First-principles data

| crystal | symmetry | system | method | remark | highest zone-center phonon frequency [cm-1] | measured |
|---|---|---|---|---|---|---|
| C1 Hf1 Si1 Sn1 | P3m1 | - | MACE-MPA-0 (machine-learned potential) | without LO-TO splitting | 713 | - |
| chalcopyrite MgSiN2 | I-42d | at 7.5 GPa | GGA-PBE | without LO-TO splitting | 885 | MgSiN2 (wurtzite-derived orthorhombic, Pna21) at ambient pressure: highest zone-centre phonon = 1026 cm⁻¹ (powder, Raman) |
| Mg1 Mn1 Se1 Te1 | Pmm2 | - | LDA | not the ground state; without LO-TO splitting | 277 | - |
| 2H-WTe2 | P63/mmc | - | r²SCAN+rVV10 | without LO-TO splitting | 247 | - |
| Mg1 O4 Y2 | I4/mmm | - | MACE-MPA-0 (machine-learned potential) | without LO-TO splitting | 808 | - |
| Ga1 In2 P3 | I-4m2 | on the lattice of In2GaAs3 | LDA | without LO-TO splitting | 307 | - |
| Al1 Sb1 | Pmmn | -0.8% biaxial strain in the (100) plane | GGA-PBEsol | without LO-TO splitting | 232 | unstrained Al1 Sb1 (F-43m): highest zone-centre phonon = 319 cm⁻¹ (infrared reststrahlen reflectivity) |
| hexagonal CdSe | - | +1.5% biaxial strain in the (0001) plane, other dimensions held | Stillinger-Weber (force field) | without LO-TO splitting | 253 | - |
| CdAl2SnO6 | P-3m1 | +1.5% biaxial strain in the (0001) plane, other dimensions held | r²SCAN+D3(BJ) | without LO-TO splitting | 906 | - |
| delafossite CuInO2 | R-3m | - | PET-OMat-S+D3(BJ) (machine-learned potential) | without LO-TO splitting | 646 | highest zone-centre phonon = 678 cm⁻¹ (3-layer polytype, powder, Raman) |
| CaVCl5 | C2/c | - | PET-OMat-S (machine-learned potential) | without LO-TO splitting | 322 | - |
| TaNbP2 | P-6m2 | - | PET-OMAD-S (machine-learned potential) | without LO-TO splitting | 376 | - |
| ordered W0.25Mo0.75C | Pmm2 | - | SevenNet-0 (machine-learned potential) | without LO-TO splitting | 652 | - |
| α-Sn | Fd-3m | - | GGA-PBE | without LO-TO splitting | 175 | Sn (alpha-Sn, diamond structure, Fd-3m): highest zone-centre phonon = 197 cm⁻¹ (film, Raman spectroscopy) |
| In1 Li1 Te2 | R3m | - | GGA-PBEsol | without LO-TO splitting | 383 | - |
| wurtzite CdO | P63mc | - | r²SCAN | without LO-TO splitting | 439 | CdO (rocksalt, Fm-3m): highest zone-centre phonon = 262 cm⁻¹ (infrared measurements) |